{"compound": "BaBi2S4", "space_group": "R-3m", "method": "r2SCAN+rVV10+SOC", "hole mass (harmonic mean over directions) [m_e]": 0.561}
{"compound": "MgRh3Ti2", "space_group": "P4/mmm", "method": "PBEsol", "resistivity times mean free path, ρλ (in the basal plane) [10⁻¹⁶ Ω m²]": 11.17, "resistivity times mean free path, ρλ (along c) [10⁻¹⁶ Ω m²]": 48.65, "Poisson's ratio (Hill average)": 0.318, "longitudinal speed of sound in a polycrystal [km/s]": 5.593, "transverse speed of sound in a polycrystal [km/s]": 2.891, "elastic Debye temperature [K]": 394.6}
{"compound": "H6LiLuRu", "space_group": "F-43m", "method": "LDA", "electron effective mass [electron masses]": 0.63}
{"compound": "NiCuTe", "space_group": "F-43m", "method": "r2SCAN", "phonon-limited resistivity at 300 K [μΩ cm]": 17.3}
{"compound": "CGe3Si3Zr", "space_group": "Amm2", "method": "LDA", "remark": "doubtful: it includes the strain energy of another functional's geometry", "formation energy [eV per atom]": 0.13}
{"compound": "Cu2O3Sr", "space_group": "Pmmn", "system": "[001] axis strained uniaxially by -0.5%", "method": "r2SCAN", "density of states within about 0.4 eV of the Fermi level [states/eV per atom]": 0.297, "energy relative to the unstrained cell [meV/atom]": 0.112, "uniaxial stress, positive in tension [GPa]": -0.511}
{"compound": "magnesium ditelluride", "space_group": "Pnnm", "method": "PBEsol", "bulk modulus [GPa]": 41}
{"compound": "MoCdInF6", "space_group": "P312", "method": "PBEsol", "formation energy [eV per atom]": -2.01}
{"compound": "CNbRuZr", "space_group": "P63mc", "method": "PBEsol", "bulk modulus [GPa]": 222}
{"compound": "MoRh", "space_group": "P4/mmm", "method": "optPBE-vdW", "density of states within about 0.4 eV of the Fermi level [states/eV per atom]": 0.697}
{"compound": "Tl2HfCl2Br4", "space_group": "C2/m", "method": "r2SCAN", "lattice constant a [Å]": 12.45, "lattice constant b [Å]": 7.484, "lattice constant c [Å]": 7.618, "density [g/cm³]": 5.744, "mean distance to the nearest neighbour [Å]": 2.708, "β of the conventional cell [°]": 127.2}
{"compound": "La2PtCuZn4", "space_group": "Amm2", "method": "vdW-DF2", "volume [Å³ per atom]": 22.1}
{"compound": "Nb4W", "space_group": "R-3m", "method": "r2SCAN+SOC", "density of states within about 0.2 eV of the Fermi level [states/eV per atom]": 1.090}
{"compound": "tristrontium aluminate", "space_group": "I4/mmm", "system": "(001)-plane biaxial strain: -0.8%", "method": "r2SCAN", "volume [Å³ per atom]": 12.8}
{"compound": "barium peroxide", "space_group": "Cmcm", "method": "PBEsol", "highest zone-centre vibration of the computed cell [cm⁻¹]": 892.0}
{"compound": "BeCd4Se5", "space_group": "I-4", "method": "DD-r2SCANH", "calculated band gap [eV]": 2.33}
{"compound": "Mg2PbSeS2", "space_group": "C2/m", "method": "HSE06", "density [g/cm³]": 5.166, "mean distance to the nearest neighbour [Å]": 2.695, "lattice constant a [Å]": 20.68, "lattice constant b [Å]": 3.887, "lattice constant c [Å]": 6.752, "β of the conventional cell [°]": 109.1}
{"compound": "B5N4Sb", "space_group": "I-4", "method": "PBEsol", "calculated band gap [eV]": 2.42}
{"compound": "yttrium niobate", "space_group": "P2/c", "method": "CAM-B3LYP", "calculated smallest direct gap [eV]": 8.567, "experimental value": "YNbO4 (monoclinic fergusonite, C2/c): band gap 4.56 eV (powder, 300 K, diffuse reflectance)"}
{"compound": "Fe2CuAl3", "space_group": "P4/mmm", "system": "+1.5% uniaxial strain along [110]", "method": "LDA", "calculated band gap [eV]": 0.00}
{"compound": "monocalcium aluminate", "space_group": "P21/m", "system": "(001)-plane biaxial strain: +1.6%", "method": "HSE06", "calculated smallest direct gap [eV]": 6.905, "energy relative to the unstrained cell [meV/atom]": 6.570, "mean in-plane stress, positive in tension [GPa]": 6.229}
{"compound": "C4Ti4V3Zr", "space_group": "R3m", "method": "SG4", "volume [Å³ per atom]": 12.6}
{"compound": "GeO8Sn3", "space_group": "Pmmm", "method": "HSE06", "calculated band gap [eV]": 2.72}
{"compound": "CuNa2S2Se2Si", "space_group": "Fmm2", "method": "r2SCAN", "density of states within about 0.2 eV of the Fermi level [states/eV per atom]": 0.686}